Task: estimate the PET-MAD-S 1.6 (machine-learned potential) result for Ga2Cu2ScY (P-3m1).
Answer: Hill-averaged shear modulus G_H 50.82 GPa, Young's modulus (Voigt–Reuss–Hill average) 127.2 GPa, elastic constant C11 181.0 GPa, elastic constant C12 58.17 GPa, elastic constant C13 45.38 GPa and elastic constant C33 123.6 GPa

Q: What does PBEsol give for CuFeSbAsO6 (R3) (remark: doubtful: the gap is so narrow that the bands may be crossed or inverted)?
A: The calculated bandgap is 0.05 eV.

Q: What does HSE06 give for a Pt-on-Ir substitution in NiAs-type IrSb (1/24 substitution)?
A: The D(E) averaged from about 0.4 eV below to about 0.4 eV above E_F is 0.364 states/eV per atom.

Task: estimate the HSE06 result for Ni3CuAl2 (P4/mmm).
Answer: calculated bandgap 0.00 eV

Task: estimate the HSE06 result for a Lu-on-Sc substitution in a sheet of ScOBr (1/8 substitution).
Answer: lattice parameter a 3.579 Å, b 3.966 Å, height difference Δz between the highest and lowest atoms 5.908 Å, average distance from the dopant site to its 4 nearest neighbors 2.216 Å and areal strain based on area per atom 1.163 %

Task: estimate the PBEsol result for Ta4Al5 (I4/mmm).
Answer: calculated bandgap 0.00 eV

Task: estimate the SG4 result for a neutral Au-on-Ru antisite (site 2 of 3) in Ru5AuGa6 (Immm) (24-atom cell).
Answer: D(E) averaged from about 0.4 eV below to about 0.4 eV above E_F 0.280 states/eV per atom

Task: estimate the BEEF-vdW result for Ga2In2Mg (P4/mbm).
Answer: D(E) averaged from about 0.2 eV below to about 0.2 eV above E_F 0.507 states/eV per atom

Task: estimate the r2SCAN+rVV10 result for Sb substituting for Bi in Cs2AuBi (Cmcm) (1 in 8).
Answer: substitution energy E_sub -0.34 eV

Task: estimate the r2SCAN result for a (001)-oriented NiPd2 surface (I4/mmm) (film 21.8 angstroms in thickness).
Answer: D(E) averaged from about 0.2 eV below to about 0.2 eV above E_F 0.980 states/eV per atom, spin polarization near the Fermi level -70.75 % and largest single-site spin moment (m_max) 1.046 Bohr magnetons

Q: What does PBEsol give for a slab model of the (11-20) surface of IrV2C (slab thickness of about 7 Å, indexed in the ordered cell, Ir atoms nearest the surface replaced with Cu)?
A: The mean NN distance is 2.083 Å, the height difference Δz between the highest and lowest atoms is 5.817 Å and the nearest-neighbour distance from a substitution site to the rest of the slab is 2.513 Å.

Task: estimate the r2SCAN result for BeK4P2 (R-3m).
Answer: lattice parameter a 5.568 Å and unit-cell edge length c 25.17 Å
In the lab, it shows a = 5.588, c = 25.132 Å (diffraction).

Task: estimate the rSCAN result for a (11-20)-oriented GaYN2 surface (P3m1) (film 7.0 angstroms in thickness).
Answer: conduction band minimum below the vacuum level 2.10 eV

Task: estimate the PBEsol+SOC result for a (110)-oriented MoCsO3 surface (P2_1/m) (film 8.0 angstroms in thickness).
Answer: total magnetic moment per atom 0.20 μB per atom

Q: What does r2SCAN give for a Pt-on-Ti substitution in L12 Rh3Ti (1/8 substitution)?
A: The substitution energy E_sub is 2.71 eV.

Task: estimate the PET-OMAD-S (machine-learned potential) result for Bi2In6Ti15As (Fmmm).
Answer: ΔE_f -0.24 eV/atom